Formula & Space group & System & Method & Remark & Result & observed \\
\hline
PtPdGe & P$\bar{6}$2m & - & DFT-PBEsol & - & calculated energy gap 0.0 eV & - \\
Bi$_{2}$Sb$_{2}$As$_{2}$Se$_{2}$Te$_{7}$ & - & freestanding sheet & DFT-r2SCAN & doubtful & valence band maximum below the vacuum level 5.2 eV & - \\
AgAlTe$_{2}$ & R$\bar{3}$m & - & DFT-PBE & - & lattice constant a 4.092 Å; lattice constant c 20.73 Å; volumetric mass density 6.465 g cm⁻³; mean NN distance 2.889 Å; separation of the closest pair of atoms 2.849 Å & - \\
O3-KCrS$_{2}$ & - & (11$\bar{2}$0) slab, 7.2 Å thin film & DFT-PBEsol & - & electron affinity 3.2 eV & - \\
beta-SiC & - & (110) slab, d$_{slab}$ = 9.3 Å, hydrogen termination & PBEsol+D3 & doubtful: it includes the strain energy of another functional's geometry & surface energy referenced to the bulk and molecular H$_{2}$ 0.033 J m-2 & - \\
AgCuIn$_{4}$ & I422 & (100) slab, 10.3 Å thin film & DFT-PBE & - & electronic DOS in a window of about ±0.2 eV centered on the Fermi energy 0.499 states/eV per atom & - \\
InGaAl2N4(100) slab & I-4 & 11.3 Å thick film & DFT (LDA) & - & specific surface energy 2.8 J m-2 & - \\
tetragonal KHF$_{2}$ & - & - & HSE06@PBE & - & calculated maximum bandgap in the neighbourhood of the Fermi energy 9.466 eV; calculated HOMO-LUMO gap 9.466 eV & - \\
Cu3InGa2S3Se3 & P31m & - & DFT-PBEsol & - & electronic DOS in a window of about ±0.4 eV centered on the Fermi energy 0.258 states/eV per atom; enthalpy of mixing ΔH$_{mix}$ from the P3m1 end members CuInSSe and CuGaSSe -5.648 meV/atom & - \\
InSbSTe$_{2}$ & R3m & - & PET-OMat-S+D3(BJ) (machine-learned potential) & doubtful: the cell is unstable against strain in DFT & elastic modulus C$_{44}$ 9.00 GPa & - \\
B19 MgCd & - & (110) slab, 5.5 Å thin film & DFT (LDA) & - & WF 4.2 eV & - \\
HfZrCrN$_{3}$ & P3m1 & neutral Va$_\text{Cr}$ defect, 24 atoms per supercell, pure elements as reference & DFT (LDA) & doubtful: it includes the strain energy of another functional's geometry & formation energy 0.9 eV & - \\
RbKCl2 & P4/mmm & Cu substituting for K, 1 in 8 & DFT (LDA) & - & lattice constant a 4.408 Å; lattice constant c 6.214 Å; average nearest-neighbor distance at the 6-coordinate dopant site 2.882 Å; ΔV/V (per-atom volumes) -1.082 % & - \\
Hf6ZrTiC2N6 & Pm & - & DFT-PBEsol & doubtful: it includes the strain energy of another functional's geometry & enthalpy of mixing ΔH$_{mix}$ from the R3m end members Hf$_{3}$ZrCN$_{3}$ and Hf$_{3}$TiCN$_{3}$ 6.167 meV/atom & - \\
VPt$_{3}$ & Pm$\bar{3}$m & (111) slab, 4.5 Å thin film & CHGNet 0.3.0 (machine-learned potential) & - & specific surface energy 0.9 J m-2 & - \\
TaCrN$_{2}$ & P$\bar{6}$m2 & - & DFT-PBEsol & - & lattice constant a 2.837 Å; lattice constant c 5.409 Å; volumetric mass density 11.49 g cm⁻³; mean NN distance 2.099 Å; average distance from Cr to its 6 nearest neighbors 2.073 Å & - \\
TiNbGe$_{2}$ & Cmmm & (010) slab, 9.4 Å thin film & DFT-PBE & - & electronic DOS in a window of about ±0.2 eV centered on the Fermi energy 0.670 states/eV per atom & - \\
PtNiSi$_{2}$ & Pmc2$_{1}$ & - & r2SCAN+SOC & - & electronic DOS in a window of about ±0.2 eV centered on the Fermi energy 0.216 states/eV per atom & - \\
K$_{2}$BiNbO$_{6}$ & Fm$\bar{3}$m & - & DFT-r2SCAN & - & lattice constant a 8.159 Å & - \\
rocksalt PbSe & Fm$\bar{3}$m & - & DFT-PBE & - & calculated energy gap 0.4 eV & band gap 0.26 eV (295 K, optical absorption edge) \\
AlAs & - & - & PBEsol+D3(BJ) & doubtful & total (electronic + ionic) dielectric constant 11 & static permittivity 10.1 (zincblende, 300 K) \\
Fe3Rh3SiGe2 & P-6 & - & DFT-r2SCAN & - & electronic DOS in a window of about ±0.4 eV centered on the Fermi energy 0.569 states/eV per atom; spin polarization near E$_{F}$ -64.47 %; largest on-site spin moment 2.966 μ_B & - \\
GaAl$_{2}$As$_{3}$ & Imm2 & - & GFN1-xTB (tight binding) & - & mean atomic volume 22 Å^3/atom & - \\
NiCuAl$_{3}$ & P3m1 & (11$\bar{2}$0) slab, 8.1 Å thin film & DFT (LDA) & - & WF 4.8 eV & - \\
KLiTaNbO6 & R3 & Sr substituting for K, 1 in 4 & DFT-PBEsol & - & lattice constant a 5.551 Å; lattice constant c 13.86 Å; average nearest-neighbor distance at the 12-coordinate dopant site 2.749 Å; ΔV/V (per-atom volumes) -0.780 % & - \\
Na$_{2}$SbNbO$_{6}$ & Fm$\bar{3}$m & - & DFT-PBE & - & formation energy -2.0 eV/atom & - \\
HfSn3S4Se4 & Pm & sheet, 2 layers & PBE+D3(BJ) & doubtful & valence band maximum below the vacuum level 5.9 eV & - \\
Mg$_{2}$SSe & P4/mmm & - & DFT (LDA) & - & calculated energy gap 2.1 eV & - \\
Sc$_{3}$In$_{2}$N$_{5}$ & C2/m & C$_\text{N}$ defect (site 1 of 3), 1 in every 15 substituted & DFT-PBEsol & - & energy of substitution 3.9 eV & - \\
CoCuAl2 & Pmn21 & (100) surface, 6.2 Å film & DFT-PBEsol & - & mean NN distance 2.425 Å; film thickness measured between the outermost atomic centers 4.391 Å; separation of the closest pair of atoms 2.325 Å & - \\
Nb$_{2}$WMoS$_{8}$ & Pmm2 & Se$_\text{S}$ defect (next to 1 Nb and 2 W), 1 in every 16 substituted & DFT-r2SCAN & - & electronic DOS in a window of about ±0.4 eV centered on the Fermi energy 0.397 states/eV per atom & - \\
alpha-WO$_{3}$ & P4/nmm & - & GW (G0W0 from PBEsol) & - & calculated energy gap 1.2 eV & WO3 (P21/c): band gap 2.8 eV (approximate) \\